| Formula | Symmetry | Case | Method | Remark | Result | experiment |
|---|---|---|---|---|---|---|
| rhombohedral LaFeO3 | R-3c | at 6 GPa | DFT (PBEsol) | - | lattice parameter a 5.497 Å; c 13.10 Å; ρ_calc 7.053 g/cm³; average nearest-neighbor distance 2.044 Å; shortest bond length from La to its first coordination sphere 2.366 Å; longest La–neighbour distance in the first coordination sphere 2.366 Å | LaFeO3 (orthorhombic perovskite, Pbnm, Pnma) at ambient pressure: density 6.705 g/cm³ (powder, XRD Rietveld refinement) |
| Zn₂SnMgO₄ | P4̄2m | - | MACE-MPA-0+D3(BJ) (machine-learned potential) | - | mean atomic volume 13.7 Å³ per atom | - |
| In₃N₂Sb | I4̄m2 | - | DFT (PBE) | - | ρ_calc 6.336 g/cm³; average nearest-neighbor distance 2.332 Å; avg. NN distance at the N site (4 neighbors) 2.220 Å | - |
| SnSi₂Ge₃ | P3m1 | (112̄0) plane strained biaxially by -0.8% | DFT (PBE) | - | mean atomic volume 24.2 Å³ per atom | - |
| Ag2ZnTiO4 | P-3m1 | - | MACE-MPA-0 (machine-learned potential) | - | elastic constant C44 17.73 GPa | - |
| rhombohedral NbLiO₃ | R3c | initial space group Cc | HSE06@PBE | - | theoretical bandgap 5.46 eV | optical gap 3.9 eV (single crystal) |
| antiperovskite Sc3BIn | Pm-3m | - | BLYP | - | mean atomic volume 21.3 Å³ per atom | volume 18.96 Å³/atom (diffraction) |
| cubic BaZrO3 | Pm-3m | on the lattice of SrZrO3 | DFT (PBE) | without LO-TO splitting | maximum zone-center phonon frequency (no LO-TO splitting) 524 cm^-1 | unstrained BaZrO3 (cubic perovskite, Pm-3m): highest zone-centre phonon 516 cm⁻¹ (single crystal, infrared reflectivity with Kramers-Kronig analysis) |
| Cu2PbGeSe4 | I-4 | -4.5% biaxial strain in the (001) plane | DFT (PBE) | - | mean atomic volume 25.3 Å³ per atom | - |
| MoVSi₄ | F222 | - | MACE-MPA-0 (machine-learned potential) | - | bulk elastic modulus 217 GPa | - |
| rutile VO₂ | P4₂/mnm | relaxed from the rutile structure | MS2 | doubtful: it includes the strain energy of another functional's geometry | formation energy per atom -2.58 eV atom⁻¹ | formation enthalpy -2.46 eV/atom (tetragonal) |
| zinc-blende GaP | F-43m | - | GFN1-xTB (tight binding) | - | arithmetic mean of the Voigt and Reuss shear moduli 39.59 GPa; modulus of elasticity (Hill average) 99.62 GPa; relative energy vs. the wurtzite polymorph -7.55 meV per atom; ν_H 0.258; Vickers hardness (empirical model) 5.977 GPa; polycrystalline P-wave velocity 5.721 km s⁻¹ | shear modulus 56 GPa (polycrystal, 298 K), Young's modulus 140 GPa, Poisson's ratio 0.31 (single crystal), Vickers hardness 940 kgf/mm² (sphalerite, 50 g load, square pyramid), longitudinal speed of sound 6.32 km/s (298 K) |
| GeSi3O8 | C2/m | +2% biaxial strain in the (100) plane, other dimensions held | DFT (PBE) | - | theoretical lowest direct band-gap energy E_dir 3.316 eV | - |
| 1T-HfS2 | P-3m1 | - | PET-MAD-S 1.6+D3(BJ) (machine-learned potential) | - | elastic constant C44 8.28 GPa; ν_H 0.234 | - |
| Tl₆AsSbO₆ | Cm | at 1 GPa | DFT (PBE) | - | theoretical lowest direct band-gap energy E_dir 1.354 eV | - |
| ordered Hg₀.₅Zn₀.₅S | P3m1 | - | DFT-LDA | - | mean atomic volume 21.6 Å³ per atom | - |
| Zn₂Cd₄Se₃Te₃ | Cm | - | PBE+D3 | - | theoretical lowest direct band-gap energy E_dir 0.467 eV | - |
| monoclinic InSe | C2/m | - | r2SCAN+rVV10 | - | minimum optical phonon frequency ω_min at the Γ point (imaginary modes negative) 61.05 cm^-1 | - |
| HfSSe | C2/m | at 4.5 GPa | r2SCAN+rVV10 | - | mean atomic volume 21.7 Å³ per atom | - |
| PtSSe | - | 2D form | GFN1-xTB (tight binding) | - | average in-plane Young's modulus Y_2D 47.16 N/m | - |
| TiZr₂GeO₈ | Cm | (010) plane strained biaxially by -2.4% | rigid-ion Morse (force field) | doubtful: it relaxed to a cell whose proportions differ from the given one's by over 8% | mean atomic volume 12.3 Å³ per atom | - |
| tetragonal WSi₂ | - | -2.4% [001] uniaxial strain | PET-MAD-S 1.6 (machine-learned potential) | - | mean atomic volume 13.1 Å³ per atom | unstrained WSi2 (I4/mmm): volume 13.48 Å³/atom (diffraction) |
| VTa₂C₃ | Immm | (100) plane strained biaxially by +2.4% | r2SCAN meta-GGA | - | electronic density of states near the Fermi level (within about 0.2 eV) 0.435 states/eV per atom | - |
| PbCdSSe | R3m | at 1 GPa | DFT (PBEsol) | - | mean atomic volume 23.5 Å³ per atom | - |
| ordered CdSe₀.₅Te₀.₅ | P3m1 | - | DFT (PBE) | - | E − E(R3m) 2.67 meV per atom | - |
| ferroelectric NaNO₂ | - | - | MACE-MPA-0 (machine-learned potential) | - | formation energy per atom -1.03 eV atom⁻¹ | formation enthalpy -359 kJ/mol (rhombic, 298 K) |
| Nb₂CN | R3̄m | -0.8% [0001] uniaxial strain | DFT (PBE) | without LO-TO splitting | maximum zone-center phonon frequency (no LO-TO splitting) 672 cm^-1 | - |
| cubic perovskite MnLaO₃ | - | - | vdW-DF-cx | - | net spin moment 0.72 Bohr magnetons per atom | - |
| Sn₂MoTaS₈ | Pmm2 | (010) plane strained biaxially by -0.5% | r2SCAN+D3(BJ) | - | longest Ta–neighbour distance in the first coordination sphere 2.470 Å; strain perpendicular to the (010) plane 0.227 % | - |
| Fe3Rh20B6 | Fm-3m | - | DFT (PBE) | - | formation energy per atom -0.18 eV atom⁻¹ | - |
| CuAu-ordered Ga2PAs | P-4m2 | - | HSE06 hybrid DFT | - | theoretical bandgap 1.90 eV | GaP0.5As0.5 (alloy, F-43m): band gap 2.05 eV |
| Zr₂PbSnO₆ | Pmm2 | - | HSE06@PBE | - | theoretical lowest direct band-gap energy E_dir 2.501 eV | - |